Computed values

formula & symmetry & system & method & remark & result & experiment \\
\hline
tungsten diselenide (WSe₂) & P6̄m2, No. 187 & +5.4% shear strain between [11-20] and [1-100] & DD-RSH-CAM & - & computed energy gap 1.61 eV & unstrained WSe2 (2H, P63/mmc): band gap 1.3 eV (time-resolved ARPES) \\
Cd₂LaNi & Cmcm, No. 63 & - & r²SCAN & - & volume per atom 21.7 A^3/atom & - \\
Rb₂SrCaAsP & Pm, No. 6 & +1.5% uniaxial strain along [100] & SevenNet-0+D3(BJ) (machine-learned potential) & - & energy difference ΔE with respect to the unstrained lattice 0.398 meV atom⁻¹; stress along the uniaxial loading direction (positive for tension) 0.223 GPa & - \\
Mn₂TiS₄ & Cm, No. 8 & -1.6% biaxial strain in the (001) plane & WC & - & mean density of states in a window of roughly ±0.2 eV centred on EF 0.637 states/eV per atom; spin polarization near the Fermi level -4.81 %; maximum site-projected spin moment 4.104 μB & - \\
CsIrF₆ & R3̄m, No. 166 & - & WC & - & spin polarization near the Fermi level -100 %; maximum site-projected spin moment 0.866 μB & - \\
Sr2MgSe3 & P-3m1 & on the lattice of Sr2MgS3 & GGA-PBEsol & - & average electron effective mass 0.34 mₑ & - \\
CuAl₈ & I4/mmm, No. 139 & +1% biaxial strain in the (001) plane & GGA-PBEsol & - & mean density of states in a window of roughly ±0.2 eV centred on EF 0.337 states/eV per atom; energy difference ΔE with respect to the unstrained lattice 1.940 meV atom⁻¹; average in-plane normal stress (+ tensile, − compressive) 1.950 GPa & - \\
CrSn₂ & P6₂22, No. 180 & +1.5% biaxial strain in the (0001) plane, other dimensions held & v2-sregTM & - & total magnetic moment per atom 0.91 μB/atom & - \\
carbon (C) & I4/mmm, No. 139 & - & vdW-DF3-opt2 & - & volume per atom 7.0 A^3/atom & C (Fd-3m): volume 5.67 Å³/atom (303 K, diffraction) \\
manganese disulfide (MnS₂) & P3̄m1, No. 164 & +3.6% biaxial strain in the (0001) plane & r²SCAN+rVV10 & - & volume per atom 18.6 A^3/atom & unstrained MnS2 (Pa-3): volume 18.76 Å³/atom (diffraction) \\
tetragonal silver indium diselenide & - & - & PET-OMAD-S (machine-learned potential) & - & volume per atom 27.3 A^3/atom & volume 27.00 Å³/atom (diffraction) \\
L12 Ni3Sn & Pm-3m & +1% biaxial strain in the (001) plane & r²SCAN & doubtful: the average over energy may be far from the value at the Fermi level itself, and can even change the other way & mean density of states in a window of roughly ±0.2 eV centred on EF 0.677 states/eV per atom & - \\
LaNiAl & P6̄m2, No. 187 & - & GGA-PBEsol & - & E_f -0.36 eV/atom & - \\
LaLuNi₄Ga₂ & P6̄m2, No. 187 & - & HSE & - & computed energy gap 0.00 eV & - \\
Ti₂NiSi₂ & P4/mbm, No. 127 & - & GGA-PBEsol & - & E_f -0.82 eV/atom & - \\
Sr₂Cu₃O₅ & Cmmm, No. 65 & - & PBEsol+DMFT & - & largest long-lived d-shell local moment in the paramagnetic state 0.335 μB; maximum equal-time d-shell moment 0.906 μB; m*/m_band 3.058 & - \\
Ta₄W₂Mo₃ & P3̄m1, No. 164 & - & EAM (force field) & - & Voigt–Reuss–Hill shear modulus 99.77 GPa; isotropic Young's modulus in the Voigt–Reuss–Hill (VRH) scheme 261.8 GPa; elastic tensor component C11 372.8 GPa; elastic tensor component C12 168.3 GPa; elastic tensor component C13 158.3 GPa; elastic tensor component C33 374.9 GPa & - \\
MoAu₃ & R3̄m, No. 166 & - & HSE & - & volume per atom 16.8 A^3/atom & - \\
Sr₂Si₃ & Cmcm, No. 63 & +1.2% biaxial strain in the (001) plane & GGA-PBEsol & - & mean density of states in a window of roughly ±0.2 eV centred on EF 0.492 states/eV per atom; energy difference ΔE with respect to the unstrained lattice 1.931 meV atom⁻¹; average in-plane normal stress (+ tensile, − compressive) 1.195 GPa & - \\
KPuCO5 & P63/mmc & - & LDA+U & - & maximum site-projected spin moment 2.355 μB & - \\
GaAl3As2P2 & Pm & - & r²SCAN & - & volume per atom 21.6 A^3/atom & - \\
magnesium orthotitanate (Mg₂TiO₄) & Imma, No. 74 & - & HSE & - & E_f -3.04 eV/atom & Mg2TiO4 (Fd-3m): formation enthalpy -2164 kJ/mol, or -3.2046 eV/atom (298 K) \\
lutetium(III) telluride (Lu₂Te₃) & R3̄m, No. 166 & - & rev-vdW-DF2 & - & median optical transition energy E_med 3.592 eV & - \\
AlIn2Se3 & P1 & +3.6% uniaxial strain along [010] & evGW0@r²SCAN & - & computed energy gap 1.86 eV & - \\